DFT results

| Formula | Symmetry | System | Functional | Remark | Result | expt. |
|---|---|---|---|---|---|---|
| CdSnSi2O7 | C2 | - | MACE-MPA-0 (machine-learned potential) | - | formation energy -2.34 eV/atom | - |
| In2PI | P-6m2 | - | rev-vdW-DF2 | - | calculated band gap 0.36 eV | - |
| Ca3SeSi | Imma | (001) in-plane biaxial strain of -1% | DFT-r2SCAN | - | lattice constant a 7.345 Å; lattice constant b 11.29 Å; lattice constant c 7.376 Å; density 2.468 g/cm³; mean distance to the nearest neighbour 2.845 Å; shortest distance from Si to its first shell of neighbours 2.917 Å | - |
| LaLuO3 | P3m1 | - | revPBE | doubtful | mean electron effective mass 1.79 m_e | - |
| Br6Ca2Pb | P-3m1 | - | DFT-PBE | without LO-TO splitting | highest zone-center phonon frequency 183 cm-1 | - |
| AlAsGa2N2 | P3m1 | - | PET-OMat-S (machine-learned potential) | - | elastic constant C44 55.20 GPa; Poisson's ratio (Hill average) 0.273; Vickers hardness (empirical estimate) 8.547 GPa; longitudinal speed of sound in a polycrystal 6.033 km/s; transverse speed of sound in a polycrystal 3.369 km/s; elastic Debye temperature 453.3 K | - |
| Mo2W | C2/m | (001) in-plane biaxial strain of -2% | DFT-PBE | - | density of states within about 0.2 eV of the Fermi level 0.541 states/eV per atom | - |
| ordered Ge0.5Sn2.5N4 | R-3m | - | PET-MAD-S 1.6 (machine-learned potential) | - | lowest optical phonon at the zone centre (negative if imaginary) 111.2 cm⁻¹ | - |
| CoFe | C2/m | - | TPSS | - | calculated band gap 0.00 eV | CoFe (phase not stated): band gap = 0 eV (metallic, no gap) |
| CsCl-type RhY | - | -0.75% [001] uniaxial strain | PET-OMAD-S (machine-learned potential) | without LO-TO splitting | highest zone-center phonon frequency 148 cm-1 | - |
| ordered Ga0.75Al0.25Sb | R3m | - | PET-OMat-S (machine-learned potential) | - | volume 30.1 Å³/atom | - |
| RuNiSi4 | R-3m | - | PET-OMat-S (machine-learned potential) | - | elastic constant C44 36.75 GPa | - |
| BaVSe3 | P63/mmc | spins alternating (0001) planes | DFT-PBEsol | - | density of states within about 0.2 eV of the Fermi level 0.933 states/eV per atom; largest spin moment on one atom 0.736 μB; energy relative to the ferromagnetic start 33.63 meV per V atom | - |
| Sc2BC2 | I4/mmm | - | WC | - | formation energy -0.65 eV/atom | - |
| zinc blende GaSb | - | under an applied pressure of 4 GPa | PBE+D3(BJ) | - | bulk modulus 69 GPa | GaSb (F-43m) at ambient pressure: bulk modulus = 56 GPa (polycrystal, 298 K) |
| ordered Ta0.75Nb0.25C | R-3m | (0001) in-plane biaxial strain of -1.5% | DFT (LDA) | - | density of states within about 0.2 eV of the Fermi level 0.325 states/eV per atom; mean in-plane stress, positive in tension -10.18 GPa | - |
| hcp Ni | P63/mmc | - | DFT-PBE | - | net magnetic moment 0.66 μB/atom | Ni (Fm-3m): saturation moment per atom = 0.6 μB (bulk) |
| AlBN2 | P3m1 | (0001) in-plane biaxial strain of -1.6% | DFT-PBE | - | energy relative to the unstrained cell 7.462 meV/atom; mean in-plane stress, positive in tension -9.244 GPa | - |
| Ge2SbAsTe5 | P3m1 | +0.8% biaxial strain in the (0001) plane | rev-vdW-DF2 | - | volume 29.1 Å³/atom | - |
| CuHfNaSe3 | Pnma | - | DFT-PBEsol | - | lattice constant a 13.46 Å; lattice constant b 3.795 Å; lattice constant c 10.15 Å; density 6.430 g/cm³; mean distance to the nearest neighbour 2.593 Å; shortest distance from Se to its first shell of neighbours 2.420 Å | a = 13.46, b = 3.828, c = 10.247 Å (diffraction, on the paper's own axes) |
| fluorite-type NiSi2 | - | (110) in-plane biaxial strain of +1% | MACE-MPA-0 (machine-learned potential) | - | volume 13.6 Å³/atom | unstrained NiSi2 (Fm-3m): volume = 13.17 Å³/atom (diffraction) |
| Co2FeMn | P4mm | +0.5% [100] uniaxial strain | DFT-PBEsol | doubtful | net magnetic moment 0.66 μB/atom | - |
| TeSe2 | P43212 | +1% biaxial strain in the (110) plane | PET-OMAD-S (machine-learned potential) | - | energy relative to the unstrained cell 1.151 meV/atom; mean in-plane stress, positive in tension 0.635 GPa | - |
| In2Se | I4/mmm | - | DFT-r2SCAN | doubtful: it relaxed to a cell whose proportions differ from the given one's by over 8%; without LO-TO splitting | highest zone-center phonon frequency 155 cm-1 | - |